Calculated properties

Task: estimate the r2SCAN meta-GGA result for a Ba dopant on a K site (site 1 of 2) in PbTa<sub>2</sub>K<sub>3</sub>O<sub>9</sub> (P-3m1, trigonal) (1 in 6).
Answer: near-Fermi-level density of states (DOS, window half-width ≈ 0.4 eV) 0.374 states/eV per atom

Q: What does r2SCAN+rVV10 give for a neutral Ge vacancy in Fe2Co3Ge (P-3m1) (36-atom cell) (remark: doubtful)?
A: The near-Fermi-level density of states (DOS, window half-width ≈ 0.4 eV) is 0.331 states/eV per atom, the near-E<sub>F</sub> spin polarization is 1.35 % and the cell spin magnetic moment is 62.48 μ_B.

Q: What does r2SCAN meta-GGA give for SnHgEuS<sub>4</sub> (Ama2, orthorhombic)?
A: The near-Fermi-level density of states (DOS, window half-width ≈ 0.4 eV) is 1.194 states/eV per atom, the near-E<sub>F</sub> spin polarization is 93.09 % and the highest spin magnetic moment among all atomic sites is 6.877 μ_B.

Q: What does rVV10 give for 2H-niobium ditelluride?
A: The near-Fermi-level density of states (DOS, window half-width ≈ 0.4 eV) is 0.808 states/eV per atom.

Task: estimate the DFT (PBEsol) result for Sn substituting for Sb in Sr4Bi2Sb (I-42d) (1 in 4).
Answer: near-Fermi-level density of states (DOS, window half-width ≈ 0.4 eV) 0.641 states/eV per atom

Task: estimate the SG4 result for Hf substituting for Y (12-fold site) in Y4O (Pm-3m) (1 in 32).
Answer: near-Fermi-level density of states (DOS, window half-width ≈ 0.4 eV) 1.194 states/eV per atom

Q: What does HSE06 hybrid DFT give for a Pd dopant on a Ni site (site 2 of 2) in Ni<sub>6</sub>MnSb (P-6m2, hexagonal) (1 in 18) (remark: not the ground state)?
A: The near-Fermi-level density of states (DOS, window half-width ≈ 0.4 eV) is 0.305 states/eV per atom, the near-E<sub>F</sub> spin polarization is -21.43 %, the cell spin magnetic moment is 22.49 μ_B and the highest spin magnetic moment among all atomic sites is 4.098 μ_B.

Q: What does HISS give for a neutral vacancy on the Zr sublattice in Ti<sub>5</sub>ZrC<sub>6</sub> (P4/mmm, tetragonal) (48-atom cell)?
A: The near-Fermi-level density of states (DOS, window half-width ≈ 0.4 eV) is 0.128 states/eV per atom.

Q: What does HSE06 hybrid DFT give for a neutral vacancy on the C sublattice in Ge<sub>6</sub>SiC (P1, triclinic) (32-atom cell)?
A: The near-Fermi-level density of states (DOS, window half-width ≈ 0.4 eV) is 0.151 states/eV per atom.

Q: What does HSE06+D3(BJ) give for TaHf<sub>2</sub>S<sub>3</sub>Se<sub>3</sub> (P3m1, trigonal)?
A: The near-Fermi-level density of states (DOS, window half-width ≈ 0.4 eV) is 0.214 states/eV per atom.

Q: What does DFT (PBEsol) give for a neutral vacancy on the Sn sublattice in SnVS<sub>4</sub> (Imma, orthorhombic) (36-atom cell)?
A: The near-Fermi-level density of states (DOS, window half-width ≈ 0.4 eV) is 0.476 states/eV per atom, the near-E<sub>F</sub> spin polarization is 15.38 %, the cell spin magnetic moment is 1.308 μ_B and the highest spin magnetic moment among all atomic sites is 0.591 μ_B.

Q: What does MVS give for Pb substituting for Sn in Ag5Sn (R32) (12.5% Pb)?
A: The near-Fermi-level density of states (DOS, window half-width ≈ 0.4 eV) is 0.261 states/eV per atom.

Q: What does DFT (PBEsol) give for Zn<sub>3</sub>Cu<sub>2</sub>Hf<sub>3</sub> (P-62m, hexagonal)?
A: The near-Fermi-level density of states (DOS, window half-width ≈ 0.4 eV) is 0.794 states/eV per atom.

Q: What does HSE06 hybrid DFT give for Sn<sub>3</sub>Pd<sub>4</sub>La<sub>2</sub>Ge (C222, orthorhombic)?
A: The near-Fermi-level density of states (DOS, window half-width ≈ 0.4 eV) is 0.451 states/eV per atom.

Task: estimate the vdW-DF-C09 result for ZrTaNbMoS8 (Pmm2) (remark: doubtful: a missing or small moment may come from starting with too little spin, or none).
Answer: near-Fermi-level density of states (DOS, window half-width ≈ 0.4 eV) 0.527 states/eV per atom and highest spin magnetic moment among all atomic sites 0.001 μ_B

Q: What does HSE06 hybrid DFT give for Ga<sub>2</sub>ZnZr (P4/mmm, tetragonal)?
A: The near-Fermi-level density of states (DOS, window half-width ≈ 0.4 eV) is 0.224 states/eV per atom.

Task: estimate the MS0 result for a vanadium dopant on a Mo site (next to 6 Se) in Mo<sub>3</sub>NbSe<sub>4</sub>Te<sub>4</sub> (P3m1, trigonal) (1 in 9).
Answer: near-Fermi-level density of states (DOS, window half-width ≈ 0.4 eV) 0.436 states/eV per atom

Task: estimate the HSE06 hybrid DFT result for La4CuO7 (C2/m).
Answer: near-Fermi-level density of states (DOS, window half-width ≈ 0.4 eV) 0.046 states/eV per atom

Q: What does DFT-LDA give for Al<sub>4</sub>SrBa (F-43m, cubic)?
A: The near-Fermi-level density of states (DOS, window half-width ≈ 0.4 eV) is 0.524 states/eV per atom.

Q: What does r2SCAN-L give for a Lu dopant on a Sc site in NaCl-type scandium monoselenide (1 in 16)?
A: The near-Fermi-level density of states (DOS, window half-width ≈ 0.4 eV) is 0.666 states/eV per atom.

Task: estimate the HSE06 hybrid DFT result for D03 GaFe<sub>3</sub>.
Answer: near-Fermi-level density of states (DOS, window half-width ≈ 0.4 eV) 0.421 states/eV per atom, near-E<sub>F</sub> spin polarization -47.76 % and highest spin magnetic moment among all atomic sites 3.218 μ_B
As measured, GaFe3 (Fm-3m) has an ordered moment of 1.7 μB (for Fe).

Task: estimate the SCAN result for AlCuNiCo (F-43m, cubic).
Answer: near-Fermi-level density of states (DOS, window half-width ≈ 0.4 eV) 0.779 states/eV per atom

Q: What does r2SCAN-L give for a Zn dopant on an Al site (4-fold site) in SnAl<sub>3</sub>Pt<sub>4</sub>La<sub>2</sub> (P-4m2, tetragonal) (16.7% Zn)?
A: The near-Fermi-level density of states (DOS, window half-width ≈ 0.4 eV) is 0.568 states/eV per atom.

Task: estimate the r2SCAN meta-GGA result for Ga<sub>5</sub>Co (I4/mcm, tetragonal).
Answer: near-Fermi-level density of states (DOS, window half-width ≈ 0.4 eV) 0.327 states/eV per atom

Task: estimate the r2SCAN meta-GGA result for a Hf dopant on a vanadium site in IrCr<sub>3</sub>V<sub>4</sub> (P4/mmm, tetragonal) (1 in 16).
Answer: near-Fermi-level density of states (DOS, window half-width ≈ 0.4 eV) 0.592 states/eV per atom

Task: estimate the SG4 result for Al<sub>8</sub>Ga<sub>6</sub>Ba<sub>4</sub>SiGe (I-42m, tetragonal) (remark: doubtful).
Answer: near-Fermi-level density of states (DOS, window half-width ≈ 0.4 eV) 0.238 states/eV per atom

Task: estimate the r2SCAN+D3(BJ) result for a neutral O interstitial in NbWV2S8 (P3m1) (36-atom cell).
Answer: near-Fermi-level density of states (DOS, window half-width ≈ 0.4 eV) 0.235 states/eV per atom, near-E<sub>F</sub> spin polarization -29.81 %, cell spin magnetic moment 8.092 μ_B and highest spin magnetic moment among all atomic sites 0.995 μ_B

Q: What does vdW-DF2 give for Ni<sub>2</sub>Zn<sub>10</sub>Ag<sub>15</sub>Au<sub>6</sub> (C2/m, monoclinic) (middle pair)?
A: The near-Fermi-level density of states (DOS, window half-width ≈ 0.4 eV) is 0.337 states/eV per atom.

Q: What does HSE06 hybrid DFT give for a vanadium dopant on a Ti site in CuNb<sub>2</sub>Ti (P4mm, tetragonal) (1 in 8)?
A: The near-Fermi-level density of states (DOS, window half-width ≈ 0.4 eV) is 0.741 states/eV per atom.

Q: What does DFT-LDA give for neutral Ag on the Sb site (site 1 of 2) in silver antimony telluride (AgSbTe<sub>2</sub>) (P-3m1, trigonal) (36-atom cell)?
A: The near-Fermi-level density of states (DOS, window half-width ≈ 0.4 eV) is 0.456 states/eV per atom.

Q: What does r2SCAN+SOC give for a neutral vacancy on the Al sublattice (next to 4 Pt) in Al<sub>3</sub>CuPt<sub>2</sub> (P-4m2, tetragonal) (24-atom cell)?
A: The near-Fermi-level density of states (DOS, window half-width ≈ 0.4 eV) is 0.375 states/eV per atom.

Q: What does DFT (PBEsol) give for neutral interstitial H in PdIrSi (F-43m, cubic) (48-atom cell)?
A: The near-Fermi-level density of states (DOS, window half-width ≈ 0.4 eV) is 0.335 states/eV per atom.